{"compound": "cubic HfO2", "space_group": "Fm-3m", "method": "MS2", "mean atomic volume [A^3/atom]": 10.6, "experiment": "volume = 11.15 Å³/atom (diffraction)"}
{"compound": "orthorhombic InLi3S2", "space_group": "Cmme", "method": "revPBE+D3(BJ)", "mean atomic volume [A^3/atom]": 26.9}
{"compound": "trigonal SrCd2Sb2", "space_group": "P-3m1", "method": "PET-OMat-S (machine-learned potential)", "mean atomic volume [A^3/atom]": 31.5, "experiment": "volume = 30.04 Å³/atom (diffraction)"}
{"compound": "cubic K2TeBrF6", "space_group": "Fm-3m", "system": "pressure: 2 GPa", "method": "r²SCAN", "mean atomic volume [A^3/atom]": 21.5}
{"compound": "rock-salt indium nitride", "space_group": "Fm-3m", "method": "LDA", "mean atomic volume [A^3/atom]": 12.1, "experiment": "InN (P63mc): volume = 15.39 Å³/atom (diffraction)"}
{"compound": "orthorhombic Ta4Nb4SiCN4", "space_group": "C222", "system": "-4.5% (001) biaxial strain", "method": "PET-MAD-S 1.6 (machine-learned potential)", "mean atomic volume [A^3/atom]": 12.5}
{"compound": "Rb2AgInF6", "space_group": "Fm-3m", "method": "rSCAN", "mean atomic volume [A^3/atom]": 17.6}
{"compound": "trigonal magnesium germanium nitride (MgGeN2)", "space_group": "P3m1", "method": "PBEsol", "mean atomic volume [A^3/atom]": 12.0}
{"compound": "orthorhombic ordered In0.5Ga0.5As0.5P0.5", "space_group": "Pmm2", "method": "PBEsol", "mean atomic volume [A^3/atom]": 24.0}
{"compound": "ZnCdO2", "space_group": "P4/mmm", "system": "at 6 GPa", "method": "PBEsol", "mean atomic volume [A^3/atom]": 11.2}
{"compound": "RuMnO4", "space_group": "Pmmm", "system": "-2% biaxial strain in the (001) plane", "method": "SevenNet-l3i5 (machine-learned potential)", "mean atomic volume [A^3/atom]": 10.1}
{"compound": "As", "space_group": "Cmce", "method": "PBEsol+D3(BJ)", "mean atomic volume [A^3/atom]": 20.1, "experiment": "volume = 22.43 Å³/atom (diffraction)"}
{"compound": "trigonal CuCdGaO3", "space_group": "P3m1", "method": "r²SCAN", "mean atomic volume [A^3/atom]": 11.1}
{"compound": "tetragonal Si2CGe", "space_group": "P-4m2", "method": "PET-OMat-S (machine-learned potential)", "mean atomic volume [A^3/atom]": 15.4}
{"compound": "tetragonal chromium monoboride", "space_group": "I41/amd", "method": "MACE-MPA-0 (machine-learned potential)", "mean atomic volume [A^3/atom]": 8.2, "experiment": "CrB (Cmcm): volume = 8.50 Å³/atom (diffraction)"}
{"compound": "monoclinic ordered Ga0.875Al0.125P0.375As0.625", "space_group": "Cm", "system": "-0.8% (001) biaxial strain", "method": "PET-OMAD-S+D3(BJ) (machine-learned potential)", "mean atomic volume [A^3/atom]": 20.9}
{"compound": "tetragonal MnCoPd3Ni3", "space_group": "P-4m2", "system": "+3% (100) biaxial strain", "method": "PBEsol", "mean atomic volume [A^3/atom]": 12.6}
{"compound": "hexagonal ordered K0.5Li0.5Te", "space_group": "P63/mmc", "system": "pressure: 6 GPa", "method": "PW91", "mean atomic volume [A^3/atom]": 28.6}
{"compound": "monoclinic ordered CoGe0.25Si0.75", "space_group": "P21", "system": "uniaxially strained by +1.2% along [010]", "method": "r²SCAN", "mean atomic volume [A^3/atom]": 11.8}
{"compound": "trigonal ordered Hg0.5Cd0.5Se", "space_group": "P3m1", "system": "pressure: 1 GPa", "method": "Stillinger-Weber (force field)", "mean atomic volume [A^3/atom]": 27.4}
{"compound": "cubic titanium dioxide (TiO2)", "space_group": "Fd-3m", "system": "-1.2% (001) biaxial strain", "method": "LAK", "mean atomic volume [A^3/atom]": 24.8, "experiment": "unstrained TiO2 (P42/mnm): volume = 10.39 Å³/atom (diffraction)"}
{"compound": "tetragonal Li4AgBr5", "space_group": "I4/mmm", "system": "pressure: 0.5 GPa", "method": "PET-MAD-S 1.6 (machine-learned potential)", "mean atomic volume [A^3/atom]": 21.3}
{"compound": "InGa2AlP4", "space_group": "Cm", "method": "GFN1-xTB (tight binding)", "mean atomic volume [A^3/atom]": 22.9}
{"compound": "orthorhombic La2NiO4", "space_group": "Fmmm", "method": "PBEsol", "mean atomic volume [A^3/atom]": 13.0, "experiment": "La2NiO4 (Cmce): volume = 13.44 Å³/atom (diffraction)"}